First-principles data

PBE predicts that the Ni-Fe compound Ni3Fe (R-3m, rhombohedral) ((0001)-plane biaxial strain: -1.5%) has a magnetic moment of 1.05 μB/atom. Measurements on unstrained Ni3Fe (Cu3Au type, Pm-3m) find a saturation moment per atom of 1.2 μB (0 K, ordered state).
r2SCAN predicts that the cobalt nickel zinc oxide Co2Ni9ZnO16 (P-4m2, tetragonal) has a magnetic moment of 0.00 μB/atom.
PBE gives the gadolinium indium nitride GdInN2 (R-3m, rhombohedral) ((0001)-plane biaxial strain: +3%) a magnetic moment of 1.75 μB/atom.
PBEsol predicts that the Fe-Co-Ni compound Fe3Co2Ni (P-3m1, trigonal) ((0001)-plane biaxial strain: +2.25%) has a magnetic moment of 2.05 μB/atom.
PBE predicts that SbFeNi2O6 (R3, rhombohedral) (remark: doubtful) has a magnetic moment of 0.50 μB/atom.
PBE gives Nd2O2S (neodymium oxysulphide) (P-3m1, trigonal) a magnetic moment of 1.20 μB/atom.
PBEsol gives the titanium aluminum ruthenium oxide Ti2AlRuO6 (R3, rhombohedral) a magnetic moment of 0.08 μB/atom.
PBE+U gives the magnesium chromium nickel oxide MgCrNiO4 (Pmmn, orthorhombic) a magnetic moment of 0.57 μB/atom.
PBEsol predicts that Ba2NiWO6 (Fm-3m) (+2.25% shear strain between [110] and [001]) has a magnetic moment of 0.20 μB/atom.
HSE06 predicts that a 2D sheet of CoI2 (cobaltous iodide) has a magnetic moment of 0.33 μB/atom.
PBEsol gives the Ti-W-Co-Ni compound Ti2W2Co5Ni (P4/mmm, tetragonal) a magnetic moment of 0.51 μB/atom.
PBE gives Ta2CrC3 (Immm) (-1% biaxial strain in the (001) plane) a magnetic moment of 0.37 μB/atom.
r²SCAN+rVV10 predicts that the vanadium tin sulfide VSn2S6 (P-3m1, trigonal) ([0001] axis strained uniaxially by -1.5%) has a magnetic moment of 0.11 μB/atom.
PBEsol predicts that MnRuAs (P-62m) has a magnetic moment of 1.31 μB/atom. Experiment gives it a saturation moment per atom of 1.3 μB (Fe2P type).
PBEsol gives PbMnSe2 (I41/amd) a magnetic moment of 0.00 μB/atom.
PBE predicts that the Pd-Fe-Co compound Pd2FeCo (Pmm2, orthorhombic) has a magnetic moment of 1.35 μB/atom.
r2SCAN gives the lithium copper iron oxide Li2CuFeO3 (P42/mnm, tetragonal) a magnetic moment of 0.59 μB/atom.
PBE predicts that the magnesium manganese telluride MgMnTe2 (P-4m2, tetragonal) ([001] axis strained uniaxially by -1.2%) has a magnetic moment of 0.00 μB/atom.
LDA predicts that the titanium rhenium selenide TiReSe4 (P-6m2, hexagonal) (external pressure of 2 GPa) has a magnetic moment of 0.00 μB/atom.
WC gives MgCuZn2O4 (P3m1) (on the lattice of MgCdZn2O4) a magnetic moment of 0.07 μB/atom.
PBE+D3(BJ) predicts that MoReS2Se2 (P3m1, trigonal) has a magnetic moment of 0.05 μB/atom.
r2SCAN gives Nb3Co3Ge2Si (P-62m, hexagonal) a magnetic moment of 0.27 μB/atom.
PBEsol predicts that the Mn-Fe-Pt compound MnFePt6 (P4/mmm, tetragonal) ((100)-plane biaxial strain: +0.8%) has a magnetic moment of 1.10 μB/atom.
B3LYP gives K4MoCO6 (C2, monoclinic) a magnetic moment of 0.17 μB/atom.
LDA gives Heusler MnFe2Ge a magnetic moment of 0.75 μB/atom. Measurements on MnFe2Ge (alloy, P63/mmc) find a saturation moment per atom of 1.275 μB (10 K, SQUID magnetometry up to 5 T).
r²SCAN+rVV10 predicts that cubic lanthanum cobaltate (Pm-3m, cubic) (external pressure of 7.5 GPa) (remark: doubtful) has a magnetic moment of 0.31 μB/atom. Experimentally, LaCoO3 (phase not stated) has a saturation moment per atom of 0.12 μB (10 K, tensile-strained epitaxial film on LSAT(110), magnetization curve).
PBE gives the lithium vanadium gallium oxide Li2VGaO4 (P2/m, monoclinic) (constrained to the Li2VAlO4 lattice) a magnetic moment of 0.25 μB/atom.
PBE+U gives the barium manganese tungsten oxide Ba3Mn2WO9 (P63/mmc, hexagonal) a magnetic moment of 0.53 μB/atom.
PBEsol predicts that MgTi2O4 spinel (Fd-3m, cubic) ((001) biaxial strain, ε_∥ = +2%, ε_⊥ = 0) has a magnetic moment of 0.06 μB/atom.
r2SCAN gives the rubidium vanadium fluoride RbV2F7 (Cmmm, orthorhombic) a magnetic moment of 0.00 μB/atom.
PBEsol gives the titanium niobium chromium nitride TiNbCrN3 (P3m1, trigonal) a magnetic moment of 0.36 μB/atom.
r2SCAN gives the iron nickel silicide Fe3Ni3Si2 (Pmmm, orthorhombic) a magnetic moment of 1.00 μB/atom.